DFT results

SevenNet-l3i5 (machine-learned potential) gives TiZr2N2O (I4/mmm, no. 139) a second-order elastic constant C44 of 55.19 GPa, a Poisson's ratio ν_H in the Hill approximation of 0.347, a polycrystalline longitudinal elastic wave velocity v_l of 7.395 km/s, a transverse wave speed c_T in a polycrystalline solid of 3.579 km/s and an elastic Debye temperature θ_D of 530.9 K.

Experimentally, ZrB2 (P6/mmm) has a C44 of 247.5 GPa (single crystal, 300 K), a Poisson's ratio of 0.144 (298 K) and a Debye temperature of 585 K. PET-OMAD-S (machine-learned potential) predicts that AlB2-type zirconium diboride has a second-order elastic constant C44 of 222.7 GPa, a Poisson's ratio ν_H in the Hill approximation of 0.151, a polycrystalline longitudinal elastic wave velocity v_l of 8.885 km/s, a transverse wave speed c_T in a polycrystalline solid of 5.698 km/s and an elastic Debye temperature θ_D of 862.6 K.

PET-OMAD-S (machine-learned potential) gives Cs2AuInBr6 (P4/mmm) a second-order elastic constant C44 of 8.86 GPa.

PET-MAD-S 1.6+D3(BJ) (machine-learned potential) gives Ge3Si3N8 (R-3m, no. 166) a second-order elastic constant C44 of 187.7 GPa, a Poisson's ratio ν_H in the Hill approximation of 0.193, an empirical Vickers hardness estimate of 32.13 GPa, a polycrystalline longitudinal elastic wave velocity v_l of 10.06 km/s, a transverse wave speed c_T in a polycrystalline solid of 6.209 km/s and an elastic Debye temperature θ_D of 984.0 K.

MACE-MPA-0 (machine-learned potential) predicts that Al2GaInO6 (P-3m1, no. 164) has a second-order elastic constant C44 of 118.6 GPa, a Poisson's ratio ν_H in the Hill approximation of 0.295, a polycrystalline longitudinal elastic wave velocity v_l of 7.625 km/s, a transverse wave speed c_T in a polycrystalline solid of 4.114 km/s and an elastic Debye temperature θ_D of 623.7 K.

PET-MAD-S 1.6+D3(BJ) (machine-learned potential) gives InScAl2N4 (R3m, no. 160) a second-order elastic constant C44 of 140.1 GPa.

PET-OMAD-S (machine-learned potential) predicts that Tl3CuNa4 (P-4m2, no. 115) has a second-order elastic constant C44 of 13.57 GPa.

MACE-MPA-0 (machine-learned potential) gives Sn3SrBa2O9 (P-3m1, no. 164) a second-order elastic constant C44 of 84.08 GPa, a Poisson's ratio ν_H in the Hill approximation of 0.244, a polycrystalline longitudinal elastic wave velocity v_l of 6.083 km/s, a transverse wave speed c_T in a polycrystalline solid of 3.540 km/s and an elastic Debye temperature θ_D of 480.7 K.

SevenNet-0 (machine-learned potential) predicts that PbYPS (P4/mmm, no. 123) has a second-order elastic constant C44 of 16.70 GPa, a Poisson's ratio ν_H in the Hill approximation of 0.315, a polycrystalline longitudinal elastic wave velocity v_l of 4.276 km/s, a transverse wave speed c_T in a polycrystalline solid of 2.223 km/s and an elastic Debye temperature θ_D of 254.9 K.

MACE-MPA-0 (machine-learned potential) predicts that SnSiC2 (P3m1, no. 156) has a second-order elastic constant C44 of 63.66 GPa.

PET-MAD-S 1.6 (machine-learned potential) gives Al2CS (R3m) a second-order elastic constant C44 of 50.72 GPa, a Poisson's ratio ν_H in the Hill approximation of 0.219, a polycrystalline longitudinal elastic wave velocity v_l of 8.431 km/s, a transverse wave speed c_T in a polycrystalline solid of 5.057 km/s and an elastic Debye temperature θ_D of 670.2 K.

PET-OMat-S (machine-learned potential) predicts that Al3NPAs (P3m1) has a second-order elastic constant C44 of 37.31 GPa, a Poisson's ratio ν_H in the Hill approximation of 0.314, an empirical Vickers hardness estimate of 5.653 GPa, a polycrystalline longitudinal elastic wave velocity v_l of 6.671 km/s, a transverse wave speed c_T in a polycrystalline solid of 3.474 km/s and an elastic Debye temperature θ_D of 442.3 K.

PET-MAD-S 1.6 (machine-learned potential) gives Li2GeMoSe6 (R-3, no. 148) a second-order elastic constant C44 of 15.37 GPa, a Poisson's ratio ν_H in the Hill approximation of 0.316, a polycrystalline longitudinal elastic wave velocity v_l of 3.708 km/s, a transverse wave speed c_T in a polycrystalline solid of 1.925 km/s and an elastic Debye temperature θ_D of 235.4 K.

MACE-MPA-0 (machine-learned potential) predicts that Hf5ZrN6 (P4/mmm) has a second-order elastic constant C44 of 104.7 GPa, a Poisson's ratio ν_H in the Hill approximation of 0.301, a polycrystalline longitudinal elastic wave velocity v_l of 5.955 km/s, a transverse wave speed c_T in a polycrystalline solid of 3.179 km/s and an elastic Debye temperature θ_D of 465.0 K.

GGA-PBE predicts that PbSiGe2 (P-4m2, no. 115) has a second-order elastic constant C44 of 36.60 GPa.

PET-OMat-S (machine-learned potential) gives Bi2Pb3 (P-3m1, no. 164) (remark: doubtful: it relaxed to a cell whose proportions differ from the given one's by over 8%) a second-order elastic constant C44 of 2.02 GPa.

revPBE gives L12 PdFe3 (Pm-3m, no. 221) a second-order elastic constant C44 of 50.35 GPa, a maximum atom-resolved spin moment of 2.751 μB and a Poisson's ratio ν_H in the Hill approximation of 0.453.

Experiment gives Sn (I41/amd) a Poisson's ratio of 0.34 (polycrystal, rolled) and a transverse speed of sound of 1.67 km/s (293 K, isotropic solid). Experiment gives Sn (phase not stated) a Debye temperature of 195 K (calorimetric, low temperature). Experiment gives Sn (white, I41/amd) a longitudinal speed of sound of 3.3 km/s (298 K). PET-OMat-S (machine-learned potential) gives bct Sn (I4/mmm) a second-order elastic constant C44 of 4.03 GPa, a Poisson's ratio ν_H in the Hill approximation of 0.429, a polycrystalline longitudinal elastic wave velocity v_l of 2.891 km/s, a transverse wave speed c_T in a polycrystalline solid of 1.019 km/s and an elastic Debye temperature θ_D of 113.7 K.

PET-OMAD-S (machine-learned potential) predicts that ZnMgTe2 (R3m, no. 160) has a second-order elastic constant C44 of 12.97 GPa.

EAM (force field) predicts that Cu4PtPdCo2 (P4mm, no. 99) has a second-order elastic constant C44 of 76.91 GPa, a Poisson's ratio ν_H in the Hill approximation of 0.343, a polycrystalline longitudinal elastic wave velocity v_l of 4.185 km/s, a transverse wave speed c_T in a polycrystalline solid of 2.044 km/s and an elastic Debye temperature θ_D of 295.5 K.

MACE-MPA-0 (machine-learned potential) predicts that V2BiGdO8 (I-4m2, no. 119) has a second-order elastic constant C44 of 33.57 GPa, a Poisson's ratio ν_H in the Hill approximation of 0.356, a polycrystalline longitudinal elastic wave velocity v_l of 5.253 km/s, a transverse wave speed c_T in a polycrystalline solid of 2.486 km/s and an elastic Debye temperature θ_D of 340.8 K.

MACE-MPA-0 (machine-learned potential) gives L10 CuAu (P4/mmm, no. 123) a second-order elastic constant C44 of 65.02 GPa, a Poisson's ratio ν_H in the Hill approximation of 0.383, a polycrystalline longitudinal elastic wave velocity v_l of 3.507 km/s, a transverse wave speed c_T in a polycrystalline solid of 1.528 km/s and an elastic Debye temperature θ_D of 207.8 K.

PET-OMat-S (machine-learned potential) gives Sn2PbSi (R3m) a second-order elastic constant C44 of 17.52 GPa, a Poisson's ratio ν_H in the Hill approximation of 0.269, a polycrystalline longitudinal elastic wave velocity v_l of 3.335 km/s, a transverse wave speed c_T in a polycrystalline solid of 1.875 km/s and an elastic Debye temperature θ_D of 191.8 K.

MACE-MPA-0 (machine-learned potential) predicts that PdCuIr4 (P4/mmm) has a second-order elastic constant C44 of 83.64 GPa, a Poisson's ratio ν_H in the Hill approximation of 0.368, a polycrystalline longitudinal elastic wave velocity v_l of 4.242 km/s, a transverse wave speed c_T in a polycrystalline solid of 1.936 km/s and an elastic Debye temperature θ_D of 253.1 K.

PET-OMat-S (machine-learned potential) predicts that TaWO4 (P-421m, no. 113) (remark: doubtful: it relaxed to a cell whose proportions differ from the given one's by over 8%) has a second-order elastic constant C44 of 62.65 GPa, a Poisson's ratio ν_H in the Hill approximation of 0.332, a polycrystalline longitudinal elastic wave velocity v_l of 5.716 km/s, a transverse wave speed c_T in a polycrystalline solid of 2.867 km/s and an elastic Debye temperature θ_D of 411.8 K.

PET-OMat-S (machine-learned potential) predicts that Ni6CSi2 (P-62m, no. 189) has a second-order elastic constant C44 of 132.2 GPa, a Poisson's ratio ν_H in the Hill approximation of 0.331, a polycrystalline longitudinal elastic wave velocity v_l of 6.562 km/s, a transverse wave speed c_T in a polycrystalline solid of 3.301 km/s and an elastic Debye temperature θ_D of 508.9 K.

MACE-MPA-0 (machine-learned potential) predicts that AlInCu2S4 (P-3m1, no. 164) has a second-order elastic constant C44 of 3.87 GPa and a Poisson's ratio ν_H in the Hill approximation of 0.388.

Experiment gives HfO2 (phase not stated) a Poisson's ratio of 0.2. PET-OMat-S (machine-learned potential) predicts that HfO2 (P42/nmc) has a second-order elastic constant C44 of 12.76 GPa and a Poisson's ratio ν_H in the Hill approximation of 0.359.

PET-OMat-S (machine-learned potential) predicts that Zn2HgCdTe4 (I-4, no. 82) has a second-order elastic constant C44 of 23.79 GPa, a Poisson's ratio ν_H in the Hill approximation of 0.302, a polycrystalline longitudinal elastic wave velocity v_l of 3.179 km/s, a transverse wave speed c_T in a polycrystalline solid of 1.692 km/s and an elastic Debye temperature θ_D of 175.7 K.

SevenNet-l3i5+D3(BJ) (machine-learned potential) gives Ga3InSe3S (P3m1, no. 156) a second-order elastic constant C44 of 5.30 GPa.

MACE-MPA-0 (machine-learned potential) predicts that Ag2GaAlO4 (P-6m2) has a second-order elastic constant C44 of 29.13 GPa.

PET-OMat-S (machine-learned potential) predicts that wurtzite copper(I) chloride has a second-order elastic constant C44 of 10.06 GPa.